Computed values

AM05 gives rhombohedral C$_{3}$Lu$_{2}$N$_{6}$ (R32, rhombohedral) ((10$\bar{1}$0) biaxial strain, ε = +1.5%) an average volume per atom of 15 Å3/atom. When unstrained C3Lu2N6 (R32) is measured, the volume is 15.16 Å³/atom (293 K, diffraction).

MACE-MPA-0 (machine-learned potential) gives hexagonal Cu$_{3}$Ir$_{2}$Pt (P$\bar{6}$m2, hexagonal) an average volume per atom of 14 Å3/atom.

HSE12s predicts that RhSn2 (I4/mcm) (+3% biaxial strain in the (110) plane) has a lowest zone-centre optic mode frequency (negative when imaginary) of 82.63 cm⁻¹.

r²SCAN+SOC predicts that MgAg2Al2 (C2/m) (+3.6% biaxial strain in the (001) plane, other dimensions held) (remark: doubtful) has a strain energy of 28.44 meV atom⁻¹.